At the DFT (PBEsol) level, MoFeB2 (Pmc21) (-2% biaxial strain in the (100) plane) shows a volume of 8.9 Å³/atom. According to DFT (PBE), In₃GaSbAs₃ (R3m, #160) has a volume of 29.7 Å³/atom. At the SevenNet-0 (machine-learned potential) level, Ti₃Fe₅ (Im3̄m, #229) (-1% biaxial strain parallel to (001)) shows a volume of 12.5 Å³/atom. At the GFN1-xTB (tight binding) level, Ga2PAs (P3m1) (+0.8% biaxial strain in the (0001) plane) shows a volume of 23.5 Å³/atom. At the DFT (PBE) level, Ga2AlN3 (Imm2) shows a volume of 11.4 Å³/atom. According to MACE-MPA-0 (machine-learned potential), ordered Hf₀.₅Ti₀.₅Ge (Pmma, #51) (+0.75% biaxial strain parallel to (001)) has a volume of 17.7 Å³/atom. At the DFT (PBE) level, TaSiC₂ (P3m1, #156) (-0.5% biaxial strain parallel to (101̄0)) shows a volume of 12.3 Å³/atom. At the MACE-MPA-0 (machine-learned potential) level, CsSbP₂O₈ (P3̄, #147) (uniaxial strain ∥ [0001]: +1.6%) shows a volume of 16.5 Å³/atom. Measurements on unstrained CsSbP2O8 (P-3) find a volume of 15.50 Å³/atom (293 K, diffraction). At the DFT (PBEsol) level, SnMoO₅ (Pm, #6) shows a volume of 13.5 Å³/atom. At the DFT (PBE) level, TaSbO₅ (Cmmm, #65) shows a volume of 19.0 Å³/atom. According to DFT (PBE), PbTiO₃ (R3m, #160) has a volume of 12.9 Å³/atom. Experiment gives PbTiO3 (P4mm) a volume of 12.68 Å³/atom (298 K, diffraction). At the DFT (PBEsol) level, hexagonal La2O3 (P-3m1) (-1.5% uniaxial strain along [1-100]) shows a volume of 15.9 Å³/atom. Experimentally, unstrained La2O3 (Ia-3) has a volume of 18.62 Å³/atom (diffraction). At the DFT (PBE) level, hcp Sc shows a volume of 24.6 Å³/atom. Measurements on Sc (P63/mmc) find a volume of 24.81 Å³/atom (diffraction). At the MACE-MPA-0 (machine-learned potential) level, rhodochrosite (MnCO₃) (R3̄c, #167) (+2% biaxial strain parallel to (101̄0)) shows a volume of 11.2 Å³/atom. In the lab, unstrained MnCO3 (R-3c) shows a volume of 10.29 Å³/atom (295 K, diffraction). At the DFT (PBEsol) level, SrTi₂B₂O₇ (R32, #155) shows a volume of 15.6 Å³/atom. According to GFN1-xTB (tight binding), ordered In₀.₅Ga₀.₅N (P3m1, #156) (-3% biaxial strain parallel to (112̄0)) has a volume of 14.5 Å³/atom. According to MACE-MPA-0 (machine-learned potential), BeZn₅S₅Te (P3m1, #156) has a volume of 20.6 Å³/atom. At the SevenNet-l3i5 (machine-learned potential) level, Hg4TeSeS2 (Cm) shows a volume of 30.3 Å³/atom. According to DFT (PBE), GaAlAsSb (Pmm2) has a volume of 26.8 Å³/atom. According to DFT (PBE), PtNiGeSi (Pm, #6) has a volume of 14.6 Å³/atom. According to DFT (PBEsol), MgS (F4̄3m, #216) has a volume of 22.5 Å³/atom. Experimentally, MgS (Fm-3m) has a volume of 17.61 Å³/atom (diffraction). At the MACE-MPA-0 (machine-learned potential) level, Fe₂ZrSi₂ (I4/mmm, #139) shows a volume of 14.0 Å³/atom. At the PBE+U level, RbKCr₂F₈ (Pmmn, #59) shows a volume of 15.4 Å³/atom. At the MACE-MPA-0 (machine-learned potential) level, CoFePt2Ni4 (Pmmm) shows a volume of 12.4 Å³/atom. According to DFT (PBE), Ba2BiTaO6 (C2/m) has a volume of 16.1 Å³/atom. According to DFT (PBEsol), K2TaNbO6 (R3m) has a volume of 12.7 Å³/atom. According to DFT (PBE), Ni₅Ge₃ (C2/c, #15) (-3% biaxial strain parallel to (100)) has a volume of 12.3 Å³/atom. At the PET-OMAD-S (machine-learned potential) level, Si₂CGe (P4̄m2, #115) (+1% biaxial strain parallel to (001)) shows a volume of 15.2 Å³/atom. According to DFT (PBE), fluorite-type CoSi₂ (-1.5% biaxial strain parallel to (001)) has a volume of 12.7 Å³/atom. In experiments on unstrained CoSi2 (Fm-3m), the volume is 12.87 Å³/atom (diffraction). At the DFT (PBE) level, Ge₂SiN₄ (R3m, #160) shows a volume of 9.6 Å³/atom. At the rev-vdW-DF2 level, B1 PbS shows a volume of 26.5 Å³/atom. When it is measured, the volume is 26.15 Å³/atom (diffraction). According to PBE+D3(BJ), MoAsF (R3m, #160) (uniaxial strain ∥ [11̄00]: +1.5%) has a volume of 16.1 Å³/atom.